Simulation summary

Gd3Al5O12 (Ia-3d) by an estimate of Ce³⁺'s light (r2SCAN+U ΔSCF and a learned potential's force constants) → estimated Stokes shift of Ce³⁺ 0.33 eV, estimated width of each of Ce³⁺'s two emission bands at 300 K 254 meV
orthorhombic Nb2SrO6 (No. 55) by r²SCAN → calculated band gap 3.12 eV; vs lab value: Nb2SrO6 (P21/c): band gap = 4.18 eV (powder, UV-vis diffuse reflectance absorption edge)
rhombohedral VAlO3 (No. 161) by r2SCAN+rVV10 → formation energy -3.00 eV per atom
triclinic RuZn15O16 (No. 1) by r²SCAN (remark: the magnetic order is undecided) → magnetic moment 0.12 μB per atom
triclinic Ir7YSr24O48 (No. 2) by r²SCAN → bulk modulus 95 GPa
HfNb6Mo2 (C2/m), (010) surface by r²SCAN (remark: on (010), with the saddle 0.71 eV below the gas) → barrier to splitting gaseous H2O in r2SCAN 0.00 eV
trigonal AlAgP2Se6 (No. 149) by r2SCAN+rVV10 → density 4.66 g/cm³, energy above competing phases 5 meV/atom, cohesive energy 3.39 eV/atom
CaYSi2 (Amm2) by r²SCAN → volume 22.5 Å³ per atom